Cs2PdI6 (I4/mmm), (100) surface, 18.5 Å film by PBEsol (remark: doubtful: it includes the strain energy of another functional's geometry) -> surface formation energy 0.13 J m-2
Zr4Ru2N (Fd-3m), Hf substituting for Zr (6-fold site), 1 in 16 by PBEsol -> substitution energy E_sub -0.26 eV
cubic Cl6 Cs1 K1 Sn1 (F-43m), (110) surface, 7.4 Å film by PBE0@PBE -> electron affinity (EA) 3.72 eV
Al2PSb (R3m), (11-20) surface, 12.4 Å film by PBE -> VBM depth below vacuum 4.87 eV
hexagonal Pt1 Ru1 (P-6m2), (11-20) surface, 6.9 Å film by r2SCAN -> electronic density of states near the Fermi level (within about 0.2 eV) 1.438 states/eV per atom
monoclinic Mo1 Te4 W1 (P21/m), Cl dopant on a Te site (site 3 of 4), 1 in 16 by PBE+D3(BJ) -> substitution energy E_sub -0.18 eV
orthorhombic Mo1 Ta1 W3 (Fmm2), (010) surface, 4.5 Å film by EAM (force field) -> surface formation energy 2.36 J m-2
monoclinic Hf1 O8 Ti2 Zr1 (P2), neutral O monovacancy (site 1 of 4), 24-atom cell by PBEsol -> computed maximum bandgap in the neighbourhood of the Fermi energy 2.654 eV, computed energy of the lowest unoccupied state relative to the highest occupied state 0.257 eV
tetragonal Ge2 Pb1 Si1 (P-4m2), neutral interstitial F atom, 32-atom cell, from the pure elements by PBE (remark: doubtful: it includes the strain energy of another functional's geometry) -> E_form -1.92 eV
monoclinic Ga1 In1 Se2 (Cm), nanosheet, 1 layer by HSE06@PBE -> computed direct band gap 2.783 eV
rhombohedral Mo1 W3 (R-3m), (0001) surface, 3.7 Å film by PBE -> electronic density of states near the Fermi level (within about 0.2 eV) 1.048 states/eV per atom
antifluorite K2S, (111) surface, 4.2 Å film by PBEsol -> VBM depth below vacuum 3.18 eV
monoclinic ZrO2 (P21/c), (010) surface, 5.2 Å film by MACE-MPA-0 (machine-learned potential) -> surface formation energy 2.11 J m-2 [measured: ZrO2 (monoclinic, P21/c): mean surface energy 1.9 J/m² (surface enthalpy, derived from experimental data)]
monoclinic Cd1 Mg1 O3 Zn1 (Cm) by PBEsol -> formation enthalpy -1.68 eV per atom
delta-TiH2 (Fm-3m) by PBE -> cell volume per atom 7.2 Å³/atom [measured: volume 7.42 Å³/atom (diffraction)]
orthorhombic O1 S1 Ti2 (Imm2), (010) surface, 6.1 Å film by SevenNet-0+D3(BJ) (machine-learned potential) -> surface formation energy 1.71 J m-2
SiC (P3m1) by PBE0 -> computed maximum bandgap in the neighbourhood of the Fermi energy 3.431 eV, computed energy of the lowest unoccupied state relative to the highest occupied state 3.431 eV [measured: SiC (hexagonal, P63mc): band gap 3.26 eV]
cubic Al1 Li2 Pd1 (F-43m), (110) surface, 8.6 Å film by r2SCAN (remark: doubtful: it includes the strain energy of another functional's geometry) -> surface formation energy 1.04 J m-2
β-ZrNCl, nanosheet, 2 layers by r2SCAN+D3(BJ) -> VBM depth below vacuum 6.85 eV
rhombohedral Ni1 Pd1 (R-3m), (11-20) surface, 4.0 Å film by MEAM (force field) -> surface formation energy 1.61 J m-2
GeS, sheet by LDA -> cell parameter a 3.725 Å, b-axis lattice constant 3.923 Å, average nearest-neighbor distance 2.365 Å, thickness excluding van der Waals radii 2.400 Å, mean S–neighbor distance (5 nearest neighbors) 2.643 Å
Bi1 Sb2 Sc1 Se6, Mn dopant on a Sc site in a sheet, 1 in 4 by PET-OMat-S (machine-learned potential) -> substitution energy E_sub 3.33 eV
cubic In1 Mn1 Ni2 (Fm-3m), neutral Mn on the Ni site, 32-atom cell, from the pure elements by r2SCAN (remark: doubtful: it includes the strain energy of another functional's geometry) -> E_form 0.64 eV
monoclinic Ge6 Si5 Sn1 (Pm), B dopant on a Si site (site 4 of 5), 1 in 10 by GFN1-xTB (tight binding) -> computed energy of the lowest unoccupied state relative to the highest occupied state 0.000 eV
orthorhombic Rb1 Te1 Tl1 (Pnma), (010) surface, 7.7 Å film by BLYP+D3(BJ) -> VBM depth below vacuum 3.27 eV
rhombohedral Cd1 In2 Li4 Pd1 (R3m), neutral Cd on the Li site (site 2 of 4), 32-atom cell, from the pure elements by PBE -> E_form 0.26 eV
R8 Si (R-3), (11-20) surface, 7.0 Å film, hydrogen-capped by HSE06 -> VBM depth below vacuum 5.24 eV
rhombohedral Ba2 La1 O6 Ta1 (R-3), neutral O monovacancy, 30-atom cell by r2SCAN -> mean radial displacement of the defect's first coordination shell (positive outward) 0.011 Å, largest displacement of a host atom 0.143 Å
SrCaTi2O6 (Fm-3m) by SCAN -> cell volume per atom 11.7 Å³/atom
monoclinic B2 N1 P1 (Cm) by PBEsol -> mean P–neighbor distance (4 nearest neighbors) 1.899 Å
NbSiC2 (R3m), neutral Si-on-C antisite (next to 3 Nb and 1 Si), 28-atom cell by LDA -> electronic density of states near the Fermi level (within about 0.4 eV) 0.386 states/eV per atom
InAlAsSb (R3m), (11-20) surface, 6.5 Å film by PBE -> VBM depth below vacuum 4.91 eV